Computed values

Calculations on SbB3N4 (Imm2, #44) with rVV10 yield an electronic density of states near the Fermi level (within about 0.2 eV) of 0.210 states/eV per atom. With GGA-PBE, we obtain for MoTaSTe3 (P3m1, #156) (on the lattice of MoVSTe3) an electronic density of states near the Fermi level (within about 0.2 eV) of 0.623 states/eV per atom. Calculations on Sn3GeO8 (Immm) with HSE06@PBE yield a calculated electronic band gap of 2.7 eV. With GFN1-xTB (tight binding), we obtain for Ga3AlAs4 (P-4m2, #115) (+2% biaxial strain in the (001) plane) an average volume per atom of 24 Å^3/atom. Calculations on ZnCdAl (P4mm) with GGA-PBEsol yield an E_form of 0.1 eV per atom. Calculations on Sb2RuAlO6 (C2/m, #12) (at 12 GPa) with MS2 yield an electronic density of states near the Fermi level (within about 0.2 eV) of 0.227 states/eV per atom and a spin polarization ratio near the Fermi energy of -47.45 %. Calculations on VSnS2Se2 (P3m1, #156) (-1.6% biaxial strain in the (0001) plane) with r2SCAN+D3(BJ) yield a lattice parameter a of 3.518 Å, a lattice constant c of 12.05 Å, a ρ of 5.037 g cm⁻³, a mean distance to the closest neighbouring atom of 2.504 Å, a distance from vanadium to the closest atom in its first coordination shell of 2.385 Å and a distance from V to its farthest first-shell neighbor of 2.555 Å. With AM05, we obtain for CsRbPtI6 (F-43m, #216) (-2.4% biaxial strain in the (111) plane, other dimensions held) (remark: doubtful: the gap is so narrow that the bands may be inverted) a conduction-band effective mass of 0.33 m₀. Calculations on AlB3N3P (P3m1, #156) with PBE+D3(BJ) yield an E_form of -0.2 eV per atom. Calculations on a 2D sheet of lead(II) oxide (+2% uniaxial strain along a shortest lattice vector) with GGA-PBEsol (remark: without LO-TO splitting) yield a top zone-centre optical mode of 515 1/cm. With PBE0@PBE, we obtain for Hf3SnO8 (Pmm2, #25) a calculated minimum vertical band gap of 5.000 eV. With GGA-PBEsol, we obtain for IrSb3 (Im-3) (-0.8% uniaxial strain along [111]) an average volume per atom of 25 Å^3/atom. When unstrained IrSb3 (Im-3) is measured, the volume is 24.73 Å³/atom (diffraction). Calculations on lithium hexafluorotantalate (R-3, #148) (on the lattice of LiPtF6) with GGA-PBE yield a calculated minimum vertical band gap of 6.369 eV. Calculations on CdTiN2 (R-3m, #166) with GLLB-SC yield a conduction-band effective mass of 1.21 m₀. Calculations on ceria (CeO2) (Fm-3m) (+2% uniaxial strain along [110]) with HSE yield a calculated minimum vertical band gap of 3.518 eV. In experiments on unstrained CeO2 (cubic fluorite, Fm-3m), the smallest direct gap is 3.27 eV (powder, UV-vis absorption). Calculations on SnZnO2 (P4mm, #99) with PBE+D3 (remark: doubtful) yield a conduction-band effective mass of 0.32 m₀. With PW91, we obtain for BaCaHf2O6 (I-42m, #121) an average volume per atom of 14 Å^3/atom. With r²SCAN, we obtain for α-V2O5 (Pmmn) a distance from O to its farthest first-shell neighbor of 2.031 Å. Calculations on SiGe (Pm, #6) (-1% biaxial strain in the (001) plane) with GGA-PBE yield an elastic strain energy of 2.668 meV atom⁻¹ and an average in-plane stress (σ_xx + σ_yy)/2 (tensile > 0) of -1.952 GPa. With PBE+D3(BJ), we obtain for a 2D sheet of SrBrI a reciprocal of the direction-averaged inverse hole effective mass of 0.886 m₀. With r²SCAN, we obtain for AgCuIn4 (I422, #97) an electronic density of states near the Fermi level (within about 0.2 eV) of 0.371 states/eV per atom. Calculations on Y2Ru3Ni (R-3m, #166) (+3% biaxial strain in the (11-20) plane) with GGA-PBEsol yield an average volume per atom of 17 Å^3/atom. With RPBE, we obtain for BaSrZr2O6 (P4/mmm, #123) a calculated minimum vertical band gap of 3.558 eV. Calculations on ZrTa2C2Si (P-3m1, #164) with GGA-PBEsol yield a lattice parameter a of 3.174 Å, a lattice constant c of 9.269 Å, a ρ of 10.38 g cm⁻³ and a mean distance to the closest neighbouring atom of 2.282 Å. Calculations on hexagonal close-packed zinc (+2% uniaxial strain along [0001]) with GGA-PBEsol yield an average volume per atom of 14 Å^3/atom. Experimentally, unstrained Zn (P63/mmc) has a volume of 15.21 Å³/atom (diffraction). With CHGNet 0.3.0 (machine-learned potential), we obtain for lithium chloride (P6_3mc, #186) (remark: without LO-TO splitting) a top zone-centre optical mode of 290 1/cm. In the lab, LiCl (Fm-3m) shows a highest zone-centre phonon of 201 cm⁻¹ (film, far-infrared transmission). Calculations on delafossite PrCuO2 with PET-OMat-S (machine-learned potential) yield an average volume per atom of 18 Å^3/atom. Experiment gives it a volume of 17.34 Å³/atom (diffraction). Calculations on V2HfMoS8 (Cmmm, #65) with SCAN yield a magnetic moment of 0.3 μB/atom. With SevenNet-l3i5 (machine-learned potential), we obtain for InBNSb (R3m) (-1.5% uniaxial strain along [11-20]) an average volume per atom of 18 Å^3/atom. With GGA-PBE, we obtain for Hf2Si2PI (P4mm, #99) an average volume per atom of 20 Å^3/atom. Calculations on CaMgMn2Bi4 (Pmm2, #25) with GGA-PBEsol yield a calculated electronic band gap of 0.0 eV. Calculations on SbTaN2O (Fmmm, #69) with SCAN yield a conduction-band effective mass of 0.20 m₀.